Compound & Space group & Theory & Remark & Result & expt. \\
\hline
Cr5B4 & P-4m2 & r2SCAN meta-GGA & the magnetic order is undecided & largest atomic magnetic moment 2.32 Bohr magnetons; spontaneous magnetization 0.00 T; magnitude of the spin polarization at the Fermi level 0.00 % & - \\
MnF$_{4}$ & No. 64 & r²SCAN+U & - & largest atomic magnetic moment 2.35 Bohr magnetons; spontaneous magnetization 0.00 T; min(E$_{non}$-FM) − E$_{FM}$ -10 meV per magnetic atom & - \\
YPtCrO$_{5}$ & No. 55 & r²SCAN+U & - & largest atomic magnetic moment 2.33 Bohr magnetons; spontaneous magnetization 0.00 T; min(E$_{non}$-FM) − E$_{FM}$ -7 meV per magnetic atom & - \\
Ti5Si2O & C2/m & r2SCAN meta-GGA & the magnetic order is undecided & largest atomic magnetic moment 0.54 Bohr magnetons; spontaneous magnetization 0.00 T; magnitude of the spin polarization at the Fermi level 0.00 %; min(E$_{non}$-FM) − E$_{FM}$ -2 meV per magnetic atom & - \\
Hf$_{2}$TaFe$_{8}$Al & No. 115 & revTPSS & - & largest atomic magnetic moment 1.84 Bohr magnetons; spontaneous magnetization 0.98 T; magnitude of the spin polarization at the Fermi level 4 %; min(E$_{non}$-FM) − E$_{FM}$ 58 meV per magnetic atom & - \\
Mn$_{2}$Sn$_{2}$O$_{5}$ & No. 2 & r²SCAN+U+rVV10 & - & largest atomic magnetic moment 4.19 Bohr magnetons; spontaneous magnetization 0.00 T; min(E$_{non}$-FM) − E$_{FM}$ -36 meV per magnetic atom & - \\
ScFeGe & No. 189 & r2SCAN meta-GGA & - & largest atomic magnetic moment 2.79 Bohr magnetons; spontaneous magnetization 0.00 T; magnitude of the spin polarization at the Fermi level 0.00 %; min(E$_{non}$-FM) − E$_{FM}$ -9 meV per magnetic atom & ordered moment = 0.53 μB (for Fe, at 4 K, by neutron diffraction, on a single crystal) \\
LaMnHfO$_{5}$ & No. 7 & r²SCAN+U & - & largest atomic magnetic moment 3.35 Bohr magnetons; spontaneous magnetization 0.00 T; min(E$_{non}$-FM) − E$_{FM}$ -4 meV per magnetic atom & - \\